formula & space group & case & method & remark & result & experiment \\
\hline
TiSiO4 & P2/c & (001) surface, 6.7 Å film & GGA-PBEsol & - & average nearest-neighbor distance ⟨dNN⟩ 1.794 angstrom; film thickness (nucleus to nucleus) 5.269 angstrom; smallest interatomic separation 1.740 angstrom & - \\
monoclinic GaAl2AsSb2 & Cm & neutral Ga antisite on the Sb site (Ga_Sb), supercell size: 30 atoms, reference: pure elements & GGA-PBEsol & - & E_form 1.75 eV & - \\
GaTeCl & Pnnm & neutral Te interstitial, 24-atom cell, from the pure elements & PET-MAD-S 1.6+D3(BJ) (machine-learned potential) & - & E_form 1.71 eV & - \\
rhombohedral Mg2TiGeO6 & R3 & - & rigid-ion Morse (force field) & - & bulk modulus K 175 GPa & - \\
LaSi2NbO8 & I-4m2 & - & GGA-PBE & - & stiffness matrix element C33 410.0 GPa; stiffness matrix element C44 46.05 GPa & - \\
α-nickel monosulfide & P63/mmc & (10-10) slab, d_slab = 11.8 Å & GGA-PBE & doubtful: it includes the strain energy of another functional's geometry & surface energy 0.42 J/m^2 & - \\
orthorhombic Ta2O5 (tantalum(V) oxide) & Cmmm & neutral Ta vacancy (V_Ta), periodic cell with 28 atoms & optB86b-vdW & doubtful: the moment doesn't fit the electron count, so bands are partly filled on this k-mesh & total magnetic moment per cell 1.731 μ_B; largest local spin magnetic moment μ_spin 0.802 μ_B & - \\
monoclinic Ta2NbGe3Si3 & C2 & (001) slab, d_slab = 20.1 Å & LDA & - & E_vac − EF 4.58 eV & - \\
monoclinic K2H4PN & Pm & - & GW (G₀W₀@PBE) & - & calculated bandgap energy 4.10 eV & - \\
tetragonal lanthanum niobate & - & (001) slab, d_slab = 11.7 Å & GGA-PBE & - & IP 6.91 eV & - \\
CuCo2S4 & Fd-3m & - & GGA-PBE & - & volume 15.2 Å³/atom & volume = 15.14 Å³/atom (diffraction) \\
BaScGeSi & Amm2 & (010) surface, 8.5 Å film & GGA-PBE & - & E_vac − EF 3.32 eV & - \\